DFT results

At the HSE level, BeOsGe (I4mm) shows a mean electron effective mass of 0.45 m_e.

At the r²SCAN level, monoclinic ordered Ba1.5Sr0.5MgAs2 (Cm, no. 8) shows a mean electronic relative permittivity of 7.848 and a long-wavelength refractive index (mean over directions) of 2.801.

According to GGA-PBEsol, tetragonal MgScHf2N (P4/mmm, no. 123) has a formation energy of -0.77 eV/atom.

According to HSE, Ga6PN3Sb2 (Cm) (remark: doubtful: the cell and its end members may not have kept one structure) has an energy of mixing from Ga3P2Sb and Ga3N2Sb in the Cm structure of 153.4 meV/atom.

According to GGA-PBEsol, Ni3AgAu2In6 (R-3) (+4.5% biaxial strain in the (0001) plane, other dimensions held) has a density of states within about 0.4 eV of the Fermi level of 0.493 states/eV per atom, an energy relative to the unstrained cell of 44.02 meV/atom and a mean in-plane stress, positive in tension of 7.161 GPa.

Experimentally, In0.5Al0.5P (zincblende random alloy, F-43m) has a smallest direct gap of 2.6 eV (film, low-temperature optical absorption). According to HSE, InAlP2 (P3m1) (-2.25% uniaxial strain along [0001]) has a theoretical smallest direct gap of 2.354 eV.

At the rSCAN level, cubic Ir3Rh (Pm-3m, no. 221) (remark: doubtful) shows a mean Fermi velocity of 5.810 10⁵ m/s.

At the GGA-PBEsol level, orthorhombic Pt3Mg (Cmmm, no. 65) (remark: without LO-TO splitting) shows a highest zone-center phonon frequency of 283 cm-1.

According to rVV10, rhombohedral Sc6YInO12 (R-3, no. 148) (in the unit cell of Sc6YGaO12) has a theoretical band gap of 4.16 eV.

According to HSE, monoclinic Ag3AlGa2O6 (C2/m, no. 12) (in the unit cell of Na3AlGa2O6) has a theoretical smallest direct gap of 2.416 eV.

According to r²SCAN, orthorhombic Cs2SeF2BrCl3 (Fmm2, no. 42) has a formation energy of -1.66 eV/atom.

According to mBJ, monoclinic YScIn2N4 (P2/m, no. 10) has a mean electron effective mass of 0.49 m_e.

According to r²SCAN, YInGa2N4 (P3m1) (remark: without LO-TO splitting) has a highest zone-center phonon frequency of 678 cm-1.

According to MACE-MPA-0 (machine-learned potential), trigonal Sr3Ti2SnO9 (P-3m1, no. 164) has a formation energy of -2.98 eV/atom.

According to N12, tetragonal ordered Sn0.5Si0.5O2 (I-4, no. 82) (under uniaxial strain of -1.2% in the [100] direction) has an energy relative to the unstrained cell of 0.585 meV/atom and a uniaxial stress, positive in tension of -0.479 GPa.

According to r²SCAN, trigonal SnPb3CGe3 (P3m1, no. 156) has a lattice constant a of 4.238 Å, a lattice constant c of 14.16 Å, a density of 7.312 g/cm³ and a mean distance to the nearest neighbour of 2.562 Å.

At the vdW-DF2 level, tetragonal ordered Rb0.5K0.5MgSb (P4mm, no. 99) shows a formation energy of -0.65 eV/atom.

At the HSEsol level, orthorhombic BaCa2S3 (Immm, no. 71) shows a bulk modulus of 56 GPa.

At the r²SCAN level, triclinic LiAgAl2Se3Te (P1, no. 1) shows a volume of 25.4 Å³/atom.

According to GGA-PBEsol, orthorhombic SrYAuSe3 (Cmcm, no. 63) has a mean electron effective mass of 0.17 m_e.

According to GGA-PBEsol, Zr2FeZn (P4/mmm) (remark: without LO-TO splitting) has a highest zone-center phonon frequency of 225 cm-1.

At the r²SCAN-L level, Mg4IrCu (I422) shows a volume of 17.9 Å³/atom.

At the SOGGA level, rhombohedral RaSrSe2 (R-3m, no. 166) shows a volume of 33.6 Å³/atom.

According to SCAN+rVV10, orthorhombic Rb2K3AuO2Te (Pmm2, no. 25) (remark: doubtful) has a hole mass (harmonic mean over directions) of 2.038 m_e.